Benchmark for zircon-type LuAsO4

Lattice constant a. Calculations give 6.958 Å with r²SCAN, 6.999 Å with HSE and 6.974 Å with GGA-PBEsol. Experiment gives 6.949 Å (zircon).

Highest zone-center phonon (calculated without LO-TO splitting). Calculations give 831.8 cm⁻¹ with PET-OMAD-S (machine-learned potential), 911 cm⁻¹ with HSE, 867.2 cm⁻¹ with GGA-PBEsol and 890 cm⁻¹ with r²SCAN. Experiment gives 905 cm⁻¹ (polarised Raman).

Lattice constant c. Calculations give 6.234 Å with r²SCAN, 6.254 Å with HSE and 6.249 Å with GGA-PBEsol. Measurements give 6.227 Å (zircon) and 6.23 Å (zircon).

Volume. Calculations give 12.28 Å³/atom with LDA, 13.06 Å³/atom with PET-OMAD-S (machine-learned potential), 12.71 Å³/atom with MACE-MPA-0+D3(BJ) (machine-learned potential), 12.57 Å³/atom with r²SCAN, 12.84 Å³/atom with PET-OMat-S (machine-learned potential), 12.67 Å³/atom with GGA-PBEsol, 12.46 Å³/atom with r2SCAN+rVV10, 12.51 Å³/atom with r2SCANh, 12.67 Å³/atom with HSE, 13.02 Å³/atom with GGA-PBE and 12.5 Å³/atom with N12. Measurements give 12.53 Å³/atom (diffraction).